First-principles data

Q: What does DFT (r2SCAN) give for hexagonal Cu9Mg2Sm (#194)?
A: The shear modulus is 46.3 GPa, the Young's modulus is 122 GPa, the Poisson ratio is 0.32, the density is 7.42 g/cm³, the hydrostatic bulk modulus is 111 GPa and the universal anisotropy index is 0.03.

Task: estimate the DFT (r2SCAN) result for tetragonal Co4La2Ge3Sb (#99).
Answer: shear modulus 62.4 GPa, Young's modulus 155 GPa, Poisson ratio 0.24, density 7.79 g/cm³, hydrostatic bulk modulus 101 GPa and universal anisotropy index 0.26

Task: estimate the DFT (r2SCAN) result for rhombohedral Cu3IrZr4 (#166).
Answer: shear modulus 38.4 GPa, Young's modulus 106 GPa, Poisson ratio 0.37, density 8.89 g/cm³, hydrostatic bulk modulus 140 GPa and universal anisotropy index 0.54

Task: estimate the r2SCAN+U result for O3-CrLiO2.
Answer: shear modulus 86.9 GPa, Young's modulus 216 GPa, Poisson ratio 0.24, density 4.33 g/cm³, hydrostatic bulk modulus 136 GPa and universal anisotropy index 0.81
Experiment gives it a bulk modulus of 161 GPa (powder, 300 K, synchrotron X-ray diffraction in a diamond anvil cell with neon).

Task: estimate the DFT (r2SCAN) result for hexagonal Ga5Ba5Ge (#187).
Answer: shear modulus 20.1 GPa, Young's modulus 49.9 GPa, Poisson ratio 0.24, density 5.53 g/cm³, hydrostatic bulk modulus 32.1 GPa and universal anisotropy index 0.11

Q: What does DFT (r2SCAN) give for orthorhombic Cr5V3Ti4 (#38)?
A: The shear modulus is 38.9 GPa, the Young's modulus is 106 GPa, the Poisson ratio is 0.36, the density is 6.04 g/cm³, the hydrostatic bulk modulus is 130 GPa and the universal anisotropy index is 0.23.

Q: What does DFT (r2SCAN) give for Pd12Al3Sb (P4/mmm)?
A: The shear modulus is 53.2 GPa, the Young's modulus is 145 GPa, the Poisson ratio is 0.36, the density is 10.3 g/cm³, the hydrostatic bulk modulus is 177 GPa and the universal anisotropy index is 1.5.

Q: What does DFT (r2SCAN) give for monoclinic NbMgLaCaO6 (#8)?
A: The shear modulus is 79.7 GPa, the Young's modulus is 203 GPa, the Poisson ratio is 0.28, the density is 5.29 g/cm³, the hydrostatic bulk modulus is 149 GPa and the universal anisotropy index is 0.12.

Q: What does r2SCAN+rVV10 give for orthorhombic TcCl4 (#61)?
A: The shear modulus is 11.0 GPa, the Young's modulus is 26.8 GPa, the Poisson ratio is 0.22, the density is 3.28 g/cm³, the hydrostatic bulk modulus is 15.2 GPa and the universal anisotropy index is 0.93.
As measured, it has a density of 3.3 g/cm³.

Q: What does r2SCAN+U give for 15R-MnBaO3?
A: The shear modulus is 49.9 GPa, the Young's modulus is 130 GPa, the Poisson ratio is 0.30, the density is 6.02 g/cm³, the hydrostatic bulk modulus is 108 GPa and the universal anisotropy index is 1.8.
As measured, MnBaO3 (β, hexagonal, P63/mmc) has a density of 6.11 g/cm³ (X-ray density).

Task: estimate the r2SCAN+rVV10 result for monoclinic C11H14N2O4 (#4).
Answer: shear modulus 6.4 GPa, Young's modulus 16.6 GPa, Poisson ratio 0.31, density 1.49 g/cm³, hydrostatic bulk modulus 13.8 GPa and universal anisotropy index 2.4

Q: What does DFT (r2SCAN) give for Ta5VMn4 (P4/mmm)?
A: The shear modulus is 114 GPa, the Young's modulus is 294 GPa, the Poisson ratio is 0.29, the density is 13.5 g/cm³, the hydrostatic bulk modulus is 229 GPa and the universal anisotropy index is 0.27.

Task: estimate the DFT (r2SCAN) result for Ag2Au3Ga (C2/c).
Answer: shear modulus 21.0 GPa, Young's modulus 59.6 GPa, Poisson ratio 0.42, density 14 g/cm³, hydrostatic bulk modulus 119 GPa and universal anisotropy index 1.4

Task: estimate the r2SCAN+rVV10 result for orthorhombic MnBa2S4 (#62).
Answer: shear modulus 18.5 GPa, Young's modulus 48.5 GPa, Poisson ratio 0.31, density 4.25 g/cm³, hydrostatic bulk modulus 42.2 GPa and universal anisotropy index 0.33

Q: What does DFT (r2SCAN) give for Hf2Cu2Sn (Cmmm)?
A: The shear modulus is 54.4 GPa, the Young's modulus is 143 GPa, the Poisson ratio is 0.31, the density is 11.4 g/cm³, the hydrostatic bulk modulus is 125 GPa and the universal anisotropy index is 0.99.

Q: What does DFT (r2SCAN) give for tetragonal VMgAgO4 (#82)?
A: The shear modulus is 15.5 GPa, the Young's modulus is 42.8 GPa, the Poisson ratio is 0.38, the density is 3.80 g/cm³, the hydrostatic bulk modulus is 60.4 GPa and the universal anisotropy index is 0.27.